Calculated properties

SevenNet-0 (machine-learned potential) predicts that AlBNP (P3m1) has a volume of 12 Å3/atom.

DFT (PBE) predicts that ScAgO3 (P6_3cm) (at 8 GPa) has a volume of 12 Å3/atom.

PET-MAD-S 1.6 (machine-learned potential) predicts that ZrPbSi2O8 (Pmmm) (at 10 GPa) has a volume of 10 Å3/atom.

DFT (PBE) gives MgCd2Zn3O6 (R3) a volume of 14 Å3/atom.

DFT (PBE) predicts that TaSbO5 (I4mm) (at 3 GPa) has a volume of 18 Å3/atom.

SevenNet-0 (machine-learned potential) predicts that ordered In0.25Ga0.5Al0.25As (Cm) has a volume of 25 Å3/atom.

GFN1-xTB (tight binding) predicts that ordered Sn0.2Si0.8C (I-4m2) (-3% biaxial strain in the (100) plane) has a volume of 11 Å3/atom.

DFT (PBEsol) predicts that ordered Sn0.5Si0.5O2 (C222_1) (+2% biaxial strain in the (001) plane) has a volume of 17 Å3/atom.

DFT (PBE) predicts that Ga6PAs5 (Cm) (-0.75% biaxial strain in the (001) plane) has a volume of 23 Å3/atom.

MACE-MPA-0 (machine-learned potential) gives PbB2CGe (Ima2) (at 6 GPa) a volume of 14 Å3/atom.

rigid-ion Morse (force field) predicts that MgZn2O3 (Imm2) has a volume of 12 Å3/atom.

revPBE gives FeMnO2 (C2/m) a volume of 11 Å3/atom.

PET-OMAD-S (machine-learned potential) gives GaAl5As6 (Cm) a volume of 23 Å3/atom.

r2SCAN meta-GGA predicts that ThPd2H2 (P6/mmm) has a volume of 14 Å3/atom.

PET-OMat-S (machine-learned potential) gives La2FeAlO6 (R-3) (-1.6% biaxial strain in the (0001) plane) a volume of 11 Å3/atom.

r2SCAN meta-GGA predicts that ordered Al0.25Ga0.75N (P3m1) (-0.75% uniaxial strain along [11-20]) has a volume of 11 Å3/atom.

SevenNet-l3i5 (machine-learned potential) gives Cr2MoN3 (P-62m) (P-62m order with 50% unlike pairs) a volume of 9 Å3/atom.

DFT (PBEsol) predicts that KLaTi2O6 (Amm2) has a volume of 12 Å3/atom.

DFT (PBE) gives BaMgOSe (Pm) a volume of 24 Å3/atom.

DFT (PBEsol) predicts that TaZrN2 (P-6m2) has a volume of 11 Å3/atom.

DFT (PBEsol) gives ordered Si0.5Ge0.5 (Pmma) a volume of 21 Å3/atom.

optB86b-vdW predicts that VTaC2 (P4/mmm) has a volume of 10 Å3/atom.

SevenNet-l3i5 (machine-learned potential) predicts that Ba2AgSb (Fm-3m) has a volume of 37 Å3/atom.

DFT (PBEsol) predicts that sodium carbonate (Na2CO3) (C2/m) (+0.75% biaxial strain in the (001) plane) has a volume of 12 Å3/atom. Measurements on unstrained Na2CO3 (C2/m) find a volume of 11.52 Å³/atom (diffraction).